Relaxed structures from a DFT study of B on Mg's site in MgAl2O4 (Fd-3m)

They can include metastable forms and reference structures, such as a clean host or a free molecule. Learned potentials proposed many of the starting structures, and made any amorphous part.

A periodic cell (Al24BMg11O48, charge -1), relaxed in r2SCAN with forces of up to 0.32 eV/Å left:
84
Lattice="-8.0847 -4.0424 4.0424 -4.0424 4.0424 8.0847 -4.0424 8.0847 -4.0424" pbc="T T T"
Al -4.014 6.062 -2.056
O -5.923 6.193 -1.931
O -4.123 6.227 -0.161
O -5.911 8.009 -0.169
Al -2.015 1.947 0.018
O -10.152 4.029 -0.011
Al -8.135 4.105 0.034
Al -6.053 6.089 -0.014
O -3.97 1.918 0.116
O -6.188 4.178 0.09
O -7.957 5.991 0.104
B -11.737 4.446 0.391
Mg -7.126 1.008 1.029
Mg -7.068 9.111 0.988
O -3.993 0.095 1.937
O -10.185 1.887 1.943
O -2.154 1.886 1.899
O -7.967 4.181 1.914
O -6.16 5.97 1.884
Al -2.038 -0.005 1.968
Al -4.073 2.002 2.005
O -12.139 4.029 1.977
Al -6.074 4.054 1.999
Al -8.115 6.087 2.025
Al -10.069 -0.032 2.059
O -5.98 2.139 2.116
O -4.157 3.938 2.08
Al -10.067 8.091 2.061
O -8.151 -0.183 2.2
O -9.945 6.241 2.183
O -8.134 7.99 2.155
Mg -9.102 3.077 3.025
Mg -5.047 7.074 3.011
Mg -5.118 -1.041 3.066
O -4.151 2.13 3.889
O -5.956 3.944 3.894
O -9.928 -0.183 3.977
Al -4.031 4.042 3.968
Al -12.094 4.105 3.993
Al -10.103 6.087 4.013
O -8.152 6.164 3.976
O -9.973 7.99 3.994
O -8.075 -2.077 4.053
Al -8.023 -0.036 4.104
Al -6.056 2.042 4.062
Al -8.049 8.029 4.079
O -6.148 0.146 4.183
O -7.973 1.921 4.155
O -10.214 4.181 4.161
O -12.024 5.992 4.17
O -6.107 8.158 4.204
O -7.954 9.844 4.173
Mg -11.099 1.008 5.002
Mg -7.044 5.022 5.084
Mg -11.14 9.111 5.06
O -3.941 4.118 5.788
O -12.038 4.177 5.939
O -7.945 0.146 5.98
O -6.143 1.958 5.985
O -10.244 5.97 5.968
O -7.924 8.158 6.021
Al -8.066 2.042 6.072
O -10.011 2.139 6.147
Al -10.129 4.054 6.054
Al -12.142 6.089 6.074
O -8.234 3.944 6.172
O -5.907 6.126 6.221
O -14.059 6.192 6.204
O -12.297 8.009 6.216
Mg -9.062 -1.04 7.01
Mg -9.117 7.075 7.08
Mg -4.937 3.123 7.191
O -8.238 2.13 7.977
O -10.048 3.938 7.971
O -12.289 6.227 8.005
O -10.191 0.095 8.135
Al -10.123 2.003 8.055
Al -8.16 4.042 8.097
Al -14.184 6.063 8.114
O -12.011 1.918 8.158
O -6.339 4.118 8.186
O -10.229 1.886 9.974
Al -10.16 -0.005 10.09
Al -12.11 1.947 10.113
